Simulation summary

When tetragonal WSe3 in P-42_1m, No. 113 (under biaxial strain of +1.6% in the (001) plane) is calculated with PBE+D3(BJ), the calculated minimum direct energy gap is 0.444 eV. When BaO (NaCl type, Fm-3m) at ambient pressure is measured, the smallest direct gap is 3.98 eV (single crystal, 2 K, direct gap at X point). We ran PBE0@PBE on rock-salt BaO in Fm-3m, No. 225 (at p = 4 GPa) and found that its calculated minimum direct energy gap is 4.139 eV. We ran PBE+D3(BJ) on monoclinic CaMgCd2Cl8 in P2/m, No. 10 (shear strain of +2.25% between the [010] and [100] directions) and found that its calculated minimum direct energy gap is 3.814 eV. Measurements on unstrained Sr2CdTeO6 (P21/c) find a band gap of 3.8 eV (powder, diffuse reflectance). When monoclinic Sr2CdTeO6 in C2/m, No. 12 (lattice parameters set to Sr2MgTeO6 values) is calculated with PBE0@PBE, the calculated minimum direct energy gap is 4.608 eV.